Simulation summary

1. Ag2PbBiI [P3m1]: HSE06@PBE theoretical smallest direct gap 0.863 eV
2. KLiBi2O6 [R3]: WC theoretical smallest direct gap 0.352 eV
3. A-type Lu2O3 [P-3m1]: GW (G0W0@PBE) (remark: doubtful) theoretical smallest direct gap 4.250 eV; vs expt.: Lu2O3 (Ia-3): band gap 5.79 eV (optical spectra)
4. rhombohedral RbLiTa$_{2}$O$_{6}$ [R3, no. 146], keeping the KLiTa$_{2}$O$_{6}$ lattice: PBE theoretical smallest direct gap 2.862 eV
5. rhombohedral HfGeO$_{4}$ (hafnium germanate) [R-3m, no. 166], keeping the HfTiO$_{4}$ lattice: PBEsol theoretical smallest direct gap 1.753 eV
6. trigonal InAl$_{2}$Sb$_{3}$ [P3m1, no. 156], ε_[0001] = +1%, uniaxial: WC theoretical smallest direct gap 0.543 eV
7. trigonal TiSnS$_{4}$ [P3m1, no. 156]: HSE06 theoretical smallest direct gap 1.403 eV
8. trigonal Ag$_{3}$Bi$_{2}$SbS$_{6}$ [P-3m1, no. 164]: PBEsol+SOC (remark: doubtful: the gap is so narrow that the bands may be crossed or inverted) theoretical smallest direct gap 0.642 eV